Simulation summary

zirconium triselenide in P2_1/m by HSE06+D3 => lattice constant a 5.297 Å, lattice parameter b 3.705 Å, lattice parameter c 9.223 Å, lattice parameter β 97.46 deg [lab value: a = 5.415, b = 3.753 Å (monoclinic quasi-1D ZrSe3, 300 K, powder XRD, on the paper's own axes)]
B2 HfRh by MS2 => lattice constant a 3.229 Å [lab value: a = 3.227 Å (CsCl type, X-ray diffraction)]
Ba3Tb2P4S16 in Pbcn by PBE0 => lattice constant a 19.325 Å, lattice parameter b 10.393 Å, lattice parameter c 12.744 Å [lab value: a = 19.113, b = 10.261, c = 12.616 Å (293 K, diffraction, on the paper's own axes)]
terbium(III) phosphate in I4_1/amd by GGA-PBEsol => lattice constant a 6.917 Å, lattice parameter c 6.023 Å [lab value: a = 6.941, c = 6.07 Å (zircon)]